First-principles data

Task: estimate the HSE06 result for RbYIn₂F₆ (space group R3) (remark: doubtful).
Answer: lowest zone-centre optic mode frequency (negative when imaginary) 28.64 1/cm

Task: estimate the EAM (force field) result for MgTi₅ (space group P-6m2) (at 15 GPa).
Answer: lowest zone-centre optic mode frequency (negative when imaginary) 67.01 1/cm

Task: estimate the r²SCAN+rVV10 result for 2H-MoTe2 (space group P63/mmc) (at 3 GPa).
Answer: lowest zone-centre optic mode frequency (negative when imaginary) 32.80 1/cm, average lattice thermal conductivity at 300 K 19.39 W/m-K, κL perpendicular to c at 300 K 26.03 W/m-K, lattice thermal conductivity in the c direction at 300 K 6.115 W/m-K and mean κ_lat of the monoisotopic crystal at T = 300 K 20.97 W/m-K
Experiment gives MoTe2 (P63/mmc) at ambient pressure a thermal conductivity of 2.5 W/(m K) (single crystal, along c, 300 K, TDTR) and a thermal conductivity of 19 W/(m K) (single crystal, in the basal plane, 300 K, beam-offset TDTR).

Task: estimate the PBEsol result for GeHfO₃ (space group R3m).
Answer: lowest zone-centre optic mode frequency (negative when imaginary) 160.8 1/cm, mean high-frequency relative permittivity 4.927, orientationally averaged refractive index in the long-wavelength limit 2.220 and optical anisotropy Δn (ne − no) -0.089

Q: What does rev-vdW-DF2 give for SrZrPd2 (space group P4/mmm)?
A: The lowest zone-centre optic mode frequency (negative when imaginary) is 65.66 1/cm.

Q: What does PBEsol give for YPd (space group Cmcm) (+1.2% uniaxial strain along [010])?
A: The lowest zone-centre optic mode frequency (negative when imaginary) is 93.12 1/cm.

Task: estimate the PBEsol result for LaVO₄ (space group I4₁/a).
Answer: lowest zone-centre optic mode frequency (negative when imaginary) 104.2 1/cm

Task: estimate the rev-vdW-DF2 result for YTlSe₃ (space group R3m).
Answer: lowest zone-centre optic mode frequency (negative when imaginary) 19.94 1/cm